{"compound": "Lu2S3", "space_group": "Fddd, orthorhombic", "method": "mBEEF", "median optical transition energy [eV]": 6.616}
{"compound": "BaNiO3", "space_group": "P63mc", "system": "+1% biaxial strain in the (10-10) plane", "observed": "unstrained BaNiO3 (P63mc): volume = 13.20 Å³/atom (diffraction)", "method": "DFT-PBEsol", "volume [Å3/atom]": 13.1}
{"compound": "TiWAl6", "space_group": "C2/m", "method": "MACE-MPA-0 (machine-learned potential)", "remark": "without LO-TO splitting", "maximum zone-center phonon frequency (no LO-TO splitting) [cm⁻¹]": 350}
{"compound": "Au2Cu3", "space_group": "C2/m, monoclinic", "method": "PET-OMAD-S (machine-learned potential)", "remark": "without LO-TO splitting", "maximum zone-center phonon frequency (no LO-TO splitting) [cm⁻¹]": 194}